Computed values

Calculations on rhombohedral NbTa (R-3m) with rSCAN yield a calculated electronic band gap of 0.00 eV. With PBEsol, we obtain for monoclinic Cd2SrSb2 (C2/m) a calculated electronic band gap of 0.00 eV. With HSE06@PBE, we obtain for the (100) surface of Mg3H2Cl4 (I4/mmm) (14.6 Å film) a calculated electronic band gap of 5.22 eV. With PBE, we obtain for orthorhombic AlGaN2 (100) (Pmn21) (7.9 Å thick film) a calculated electronic band gap of 2.10 eV. With GLLB-SC, we obtain for orthorhombic GeSc2Se2Te2 (Imm2) a calculated electronic band gap of 0.96 eV. With PBE, we obtain for an atomically thin sheet of WSe2 a calculated electronic band gap of 1.70 eV. Calculations on alpha-CdP2 (010) (11.0 Å thick film) with r²SCAN yield a calculated electronic band gap of 1.09 eV. Measurements on bulk CdP2 (phase not stated) find a band gap of 2.02 eV. Calculations on rhombohedral AlGaO3 (R32) with GW (G0W0 from PBE) yield a calculated electronic band gap of 5.90 eV. Measurements on AlGaO3 (alloy, R-3c) find a band gap of 6.45 eV (film, XPS energy-loss onset). With optB88-vdW, we obtain for an atomically thin sheet of monoclinic PtTiSe2Te2 (Pm) (layer count 1) a calculated electronic band gap of 0.00 eV. With HSE06, we obtain for GaAl3PSb3 (Cm) a calculated electronic band gap of 1.15 eV. With LDA, we obtain for an atomically thin sheet of trigonal In2SeS (P3m1) (number of layers: 3) a calculated electronic band gap of 0.72 eV. Calculations on monoclinic TaAlO4 (C2/m) with HSE06@PBE yield a calculated electronic band gap of 6.02 eV. Calculations on tetragonal PbSiC2 (P-4m2) with PBEsol yield a calculated electronic band gap of 1.03 eV. With HSE06, we obtain for a slab model of the (100) surface of ZnMg4O5 (thickness ≈ 9 Å, indexed as {211} in the underlying cubic cell, Sn substituted for the outermost Mg) a calculated electronic band gap of 1.87 eV. With HSE06@PBE, we obtain for trigonal AlGa2PAs2 (11-20) (P3m1) (7.9 Å thick film) a calculated electronic band gap of 1.74 eV. Calculations on tetragonal AgLaOS (P4/nmm) with LDA yield a calculated electronic band gap of 1.28 eV. With HSE06@PBE, we obtain for a sheet of MoSSe (Pm) (2 layers) a calculated electronic band gap of 1.48 eV. Experimentally, MoSSe (P3m1) has an optical gap of 1.78 eV (film, 1 layer, 0 K, photoluminescence of the neutral exciton). Calculations on orthorhombic Al2CuTi (100) (Pmn21) (6.2 Å thick film) with LDA yield a calculated electronic band gap of 0.00 eV. With PBE+D3, we obtain for orthorhombic CdMg4O5 (010) (Immm) (6.6 Å thick film) a calculated electronic band gap of 2.19 eV. Calculations on orthorhombic PbGeSe2 (Pmc21) with HSE06@PBE yield a calculated electronic band gap of 1.14 eV. Calculations on ilmenite-type MgGeO3 (0001) (R-3) (9.2 Å thick film) with PBE0@PBE yield a calculated electronic band gap of 6.27 eV. Measurements on bulk MgGeO3 (Pbca) find an optical gap of 5.68 eV (polycrystal, 295 K, diffuse reflectance). With HSE06@PBE, we obtain for orthorhombic GeZrO4 (010) (Cmmm) (13.4 Å thick film) a calculated electronic band gap of 3.11 eV. Calculations on KBa (Pm-3m) with PBEsol yield a calculated electronic band gap of 0.00 eV. Calculations on Al4P3As (R3m) with PBE+D3(BJ) yield a calculated electronic band gap of 1.35 eV. With r2SCAN+D3(BJ), we obtain for the (110) surface of Hg2SeTe (Pmc21) (7.7 Å film) a calculated electronic band gap of 0.87 eV. With PBE+D3(BJ), we obtain for a sheet of ZrNBr (Pmmn) (1 layer) a calculated electronic band gap of 1.85 eV. With PBE, we obtain for monoclinic Re2SiGe (100) (P21) (4.9 Å thick film) a calculated electronic band gap of 0.00 eV. Calculations on the (100) surface of KAlF4 (I-4m2) (14.6 Å film) with HSE06@PBE yield a calculated electronic band gap of 8.32 eV. Calculations on TiO2-II (100) (Pbcn) (11.3 Å thick film) with r²SCAN yield a calculated electronic band gap of 2.90 eV. In the lab, TiO2 (Pbcn) shows a band gap of 3.18 eV (powder, nanostructure, valence-loss EELS and UV-VIS diffuse reflectance). Calculations on PbCl2-type ThS2 (001) (Pnma) (17.1 Å thick film) with PBEsol yield a calculated electronic band gap of 1.24 eV. Calculations on WS2 (P63/mmc) with PBE yield a calculated electronic band gap of 0.91 eV. As measured, WS2 (P63/mmc) has a band gap of 1.4 eV (2H, bulk, indirect). Calculations on MgZnO2 (P3m1) with HSE06@PBE yield a calculated electronic band gap of 3.58 eV. In experiments on MgZnO2 (alloy, P63mc), the band gap is 4.5 eV (film).